Computed values

With DFT (r2SCAN), we obtain for an oxygen dopant on a nitrogen site (site 5 of 8) in ordered W0.375Mo0.625N (P3m1) (with 4.17% oxygen) an a-axis lattice constant of 2.850 Å, a unit cell dimension c of 23.01 Å, a mean dopant-site bond length (CN = 6) of 2.239 Å and a relative change in volume per atom of 0.190 %.
Calculations on Ga3AsSb2 (Imm2) with DFT (PBEsol) yield an a-axis lattice constant of 4.228 Å, a lattice parameter b of 12.67 Å, a unit cell dimension c of 5.965 Å, a D_calc of 5.484 g/cc, an average nearest-neighbor distance ⟨d_NN⟩ of 2.529 Å and a smallest interatomic separation of 2.468 Å.
With DFT (PBEsol), we obtain for Li16OP8Ta2 (R-3) an a-axis lattice constant of 7.012 Å, a unit cell dimension c of 29.84 Å, a D_calc of 2.888 g/cc, an average nearest-neighbor distance ⟨d_NN⟩ of 2.334 Å and an average distance from Ta to its 4 nearest neighbors of 2.362 Å.
Calculations on CsCl-type TlI (Pm-3m) with DFT (r2SCAN) yield an a-axis lattice constant of 4.245 Å, a D_calc of 7.189 g/cc, an average nearest-neighbor distance ⟨d_NN⟩ of 3.677 Å and a smallest interatomic separation of 3.677 Å. Experimentally, it has a = 4.211 Å (high-temperature cubic, powder, 293 K, metastable at room temperature, X-ray diffraction) and a density of 7.45 g/cm³ (cubic, calculated from crystal structure).
With DFT (r2SCAN), we obtain for As2In6P3Sb (P31m) an a-axis lattice constant of 7.426 Å and a unit cell dimension c of 7.060 Å.
Calculations on a phosphorus dopant on a selenium site (site 4 of 7) in a sheet of ordered PtSe1.75Te0.25 (1 of 14 replaced) with DFT (PBEsol) yield an a-axis lattice constant of 3.757 Å, a lattice parameter b of 6.511 Å, a distance between the outermost atomic planes of 7.583 Å, a mean dopant-site bond length (CN = 3) of 2.394 Å and an areal strain based on area per atom of -0.335 %.
With PBE+D3(BJ), we obtain for Nb substituting for Mo in 2H-MoSe2 (P63/mmc) (under +3% of biaxial strain in the (0001) plane, 12.5% Nb) an a-axis lattice constant of 3.377 Å, a unit cell dimension c of 12.48 Å, a mean dopant-site bond length (CN = 6) of 2.575 Å and a relative change in volume per atom of -0.728 %.
Calculations on a cadmium dopant on an aluminum site (next to 8 Al, 3 Mo and 1 Ti) in Al6MoTi (C2/m) (1 of 18 replaced) with DFT (r2SCAN) yield an a-axis lattice constant of 9.326 Å, a lattice parameter b of 3.785 Å, a unit cell dimension c of 7.640 Å, a mean dopant-site bond length (CN = 12) of 2.830 Å and a relative change in volume per atom of 1.562 %.
With DFT (PBEsol), we obtain for Cu substituting for Zn in ZnO (P42/mnm) (12.5% Cu) an a-axis lattice constant of 5.542 Å, a unit cell dimension c of 3.211 Å, a mean dopant-site bond length (CN = 4) of 1.984 Å and a relative change in volume per atom of -0.115 %.
With DFT (PBEsol), we obtain for Al2Si2Sr (P-3m1) an a-axis lattice constant of 4.180 Å, a unit cell dimension c of 7.338 Å, a D_calc of 2.958 g/cc, an average nearest-neighbor distance ⟨d_NN⟩ of 2.646 Å and a smallest interatomic separation of 2.522 Å. Experiment gives it a = 4.183, c = 7.41 Å (single crystal, 90 K, single-crystal diffraction).
Calculations on ordered Si0.5Sn0.5 (I-4m2) with DFT (r2SCAN) yield an a-axis lattice constant of 4.218 Å and a unit cell dimension c of 18.16 Å.
Calculations on an indium dopant on a cadmium site in CdS3Zn2 (I-4m2) (1 of 5 replaced) with DFT (PBE) yield an a-axis lattice constant of 3.960 Å, a unit cell dimension c of 17.08 Å, a mean dopant-site bond length (CN = 4) of 2.608 Å and a relative change in volume per atom of 1.414 %.
With DFT (PBE), we obtain for Bi substituting for Si in Si2N2O (Cmc21) (1 in 12) an a-axis lattice constant of 9.183 Å, a lattice parameter b of 5.595 Å, a unit cell dimension c of 4.959 Å, a mean dopant-site bond length (CN = 4) of 2.168 Å and a relative change in volume per atom of 4.595 %.
With DFT (PBEsol), we obtain for MgO an a-axis lattice constant of 4.214 Å. When MgO (Fm-3m) is measured, a = 4.211 Å (periclase, powder, from nitrate calcined at 700 C, 90 nm crystallites).
Calculations on CoO4SrY (I4mm) with DFT (PBEsol) yield an a-axis lattice constant of 3.698 Å and a unit cell dimension c of 11.87 Å.
With DFT (PBEsol), we obtain for CHf2Sn MAX phase an a-axis lattice constant of 3.306 Å and a unit cell dimension c of 14.31 Å. Experimentally, it has a = 3.32, c = 14.388 Å.